{"formula": "HfTi3O8", "sg": "Cm", "xc": "DFT (PBEsol)", "volume [Å³/atom]": 12.5}
{"formula": "Mn5SnGe2", "sg": "Pbam", "xc": "DFT (PBE)", "volume [Å³/atom]": 14.0}
{"formula": "Fe3CoB4", "sg": "Pm", "case": "-1% uniaxial strain along [001]", "xc": "PET-OMat-S (machine-learned potential)", "volume [Å³/atom]": 7.9}
{"formula": "thallium chloride (TlCl)", "sg": "Fm-3m", "xc": "DFT (PBE)", "volume [Å³/atom]": 34.7, "observed": "TlCl (Pm-3m): volume = 29.68 Å³/atom (diffraction)"}
{"formula": "tricobalt tetrasulfide (Co3S4)", "sg": "Fd-3m", "xc": "r2SCAN meta-GGA", "volume [Å³/atom]": 14.1, "observed": "volume = 14.84 Å³/atom (diffraction)"}
{"formula": "β-PtTi", "xc": "DFT (PBE)", "volume [Å³/atom]": 16.1, "observed": "volume = 16.26 Å³/atom (diffraction)"}
{"formula": "In2Se", "sg": "Pn-3m", "xc": "SevenNet-0 (machine-learned potential)", "volume [Å³/atom]": 58.2}
{"formula": "InO3Sc", "sg": "P6_3/mmc", "xc": "DFT (PBEsol)", "volume [Å³/atom]": 12.7}
{"formula": "GeO8TiZr2", "sg": "I-4", "xc": "WC", "volume [Å³/atom]": 10.6}
{"formula": "GaB5N5P", "sg": "P3m1", "xc": "rVV10", "volume [Å³/atom]": 10.3}
{"formula": "Al2GaMn2Si", "sg": "P4mm", "xc": "PET-OMat-S (machine-learned potential)", "volume [Å³/atom]": 14.5}
{"formula": "ordered Si0.5Ge0.5", "sg": "R-3m", "xc": "LAK", "volume [Å³/atom]": 22.0}
{"formula": "CdMnTe2", "sg": "P3m1", "xc": "DFT (PBE)", "remark": "not the ground state", "volume [Å³/atom]": 34.1}
{"formula": "Cd2IP", "sg": "P3m1", "case": "+3% uniaxial strain along [11-20]", "xc": "MACE-MPA-0 (machine-learned potential)", "volume [Å³/atom]": 32.9}
{"formula": "ordered Hf0.6Zr0.4N", "sg": "R-3m", "case": "-2% uniaxial strain along [1-100]", "xc": "PET-OMAD-S (machine-learned potential)", "volume [Å³/atom]": 11.4}
{"formula": "AsGaIn2P2", "sg": "P3m1", "xc": "GFN1-xTB (tight binding)", "volume [Å³/atom]": 25.2}